With PET-OMAD-S (machine-learned potential), we obtain for Mo3WO12 (Pm) a cell volume per atom of 14.0 A^3/atom.
Calculations on Na2AlGaSe4 (I-4) with DFT-PBEsol yield a cell volume per atom of 25.9 A^3/atom.
With M06-SX, we obtain for two-layer pseudowollastonite (calcium metasilicate) (uniaxial strain ∥ [001]: +2.4%) a computed band gap of 6.74 eV.
With WC, we obtain for LiAlC (F-43m) a harmonic average of the effective mass of holes over crystal directions of 0.419 m0, a G_Hill of 134.2 GPa, a polycrystalline Young's modulus (Hill) of 300.6 GPa, a C11 of 362.9 GPa and a C12 of 16.14 GPa.
With DFT-r2SCAN, we obtain for NbNiGe (P4/nmm) a cell volume per atom of 14.2 A^3/atom.
With r2SCAN+D3(BJ), we obtain for SnMoS4 (Pm) a cell volume per atom of 20.5 A^3/atom.
With r2SCAN+SOC, we obtain for ZnO (P63mc) a cell volume per atom of 11.8 A^3/atom.
Calculations on Ga2Al2Bi3Sb (C2) with DFT-HSE06 (remark: doubtful: it includes the strain energy of another functional's geometry) yield a GaAlBi2–GaAlSb2 mixing energy (I-42d endmembers as reference) of 5.756 meV atom⁻¹.
With DFT-HSE06, we obtain for Sn3Bi2Se6 (P-31m) an E_form of -0.33 eV per atom.
With DFT-HSE06, we obtain for AuGeSb (P2_13) (at the lattice parameters of AuSnSb) a lowest zone-centre optic mode frequency (negative when imaginary) of 47.35 cm⁻¹.
With DFT-PBEsol, we obtain for Ni2AuGa (P4/mmm) (-1.2% biaxial strain in the (001) plane) an electronic density of states near the Fermi level (within about 0.2 eV) of 0.485 states/eV per atom, an avg. Fermi velocity v_F of 1.986 10⁵ m/s, a ΔE vs. the undeformed cell of 2.331 meV atom⁻¹ and a direction-averaged in-plane stress σ_ip (positive for tension) of -2.442 GPa.
Calculations on ω-iron with DFT-r2SCAN yield a lowest zone-centre optic mode frequency (negative when imaginary) of -130.9 cm⁻¹.
With rVV10, we obtain for ZrPtSTeSe2 (Cm) a cell volume per atom of 24.3 A^3/atom.
With DFT-HSE06, we obtain for Ti2VPd (P4_2/mmc) (remark: without LO-TO splitting) a highest Γ-point phonon frequency of 334 cm⁻¹.
With DFT (LDA), we obtain for WC-type NbN (P-6m2) (+1.5% shear strain between [11-20] and [1-100]) a computed band gap of 0.00 eV. In the lab, unstrained NbN (δ, cubic, Fm-3m) shows a band gap of 0 eV (a metal, no gap).
Calculations on KNa2P (Fm-3m) with PBEsol+D3 yield a cell volume per atom of 22.0 A^3/atom.
Calculations on V2Ir3 (Immm) (at 12 gigapascals) with DFT-r2SCAN (remark: without LO-TO splitting) yield a highest Γ-point phonon frequency of 297 cm⁻¹.
With rSCAN, we obtain for MgBeGe2P4 (I-4) a cell volume per atom of 19.6 A^3/atom.
With MS2, we obtain for B4N3P (Cm) (remark: doubtful: it includes the strain energy of another functional's geometry) an E_form of -0.65 eV per atom.
With WC, we obtain for Al2Se2Te (Immm) (remark: doubtful) an electronic density of states near the Fermi level (within about 0.2 eV) of 0.196 states/eV per atom.
Calculations on orthorhombic molybdenum monoboride with DFT-HSE06 yield a cell volume per atom of 10.1 A^3/atom. As measured, MoB (I41/amd) has a volume of 10.23 Å³/atom (diffraction).
With DFT-PBEsol, we obtain for rubidium silicide (P-62m) a cell volume per atom of 44.3 A^3/atom. In experiments on RbSi (P-43n), the volume is 34.66 Å³/atom (293 K, diffraction).
With DFT-HSE06, we obtain for Mn2CoZn (P4mm) (at 10 gigapascals) (remark: doubtful) a cell volume per atom of 13.6 A^3/atom.
Calculations on Ag4Au2TaNbS8 (P-4m2) with DFT-HSE06 yield a cell parameter a of 8.719 Å, a unit-cell edge length c of 5.911 Å, a calculated density of 5.010 g/cc, a mean NN distance of 2.407 Å, a shortest S–X distance (X in the first shell) of 2.324 Å and a longest center-to-vertex distance in the S coordination polyhedron of 2.574 Å.